DFT results

Mn1 V1 (P$\bar{6}$m2) was studied in GGA-PBE, where its net magnetic moment μ equals 0.70 Bohr magnetons per atom. Within GGA-PBEsol, Al4 Au1 Cu1 (I422) (-1% strain applied along the [001] axis) is found to have an average Poisson strain of 0.238 %. Within GGA-PBEsol, orthorhombic tridymite (silica) (C222$_1$) is found to have an atomic volume of 15.4 Å3/atom. In experiments on it, the volume is 15.08 Å³/atom (diffraction). Fe3Ga (Fm-3m) (on the lattice of Fe3Si) was studied in GGA-PBE, where its mean density of states in a window of roughly ±0.2 eV centred on E$_F$ equals 0.781 states/eV per atom, its Fermi-surface average of v$_F$ equals 2.598 10⁵ m/s, its spin polarization ratio near the Fermi energy equals -34.23 % and its largest on-site spin moment equals 2.322 μ_B. As measured, unstrained Fe3Ga (Fm-3m) has an ordered moment of 1.7 μB (for Fe). Ga4 N6 Sc1 Y1 (Cm) was studied in SevenNet-l3i5 (machine-learned potential), where its compression modulus equals 150 GPa. Within r²SCAN, Ir1 Ni1 Si2 Ti2 (P2$_1$/m) (-0.75% strain applied along the [001] axis) is found to have an atomic volume of 13.7 Å3/atom. Within SevenNet-l3i5 (machine-learned potential), Co2 O4 Pd1 Pt1 (C2/m) ((010) plane strained biaxially by +2%) is found to have an elastic strain energy of 4.838 meV atom⁻¹ and a ⟨σ$_∥$⟩ (tension positive) of 0.865 GPa. Within GGA-PBEsol, Cd7 S5 Se2 (R3m) (-1% strain applied along the [1$\bar{1}$00] axis) is found to have a lattice parameter a of 4.148 Å, a length of lattice vector c of 71.82 Å, a density ρ of 5.106 g cm⁻³, a mean nearest-neighbour distance of 2.543 Å, a minimum first-shell coordination distance d$_{min}$ of S of 2.519 Å and a longest S–neighbour distance in the first coordination sphere of 2.539 Å.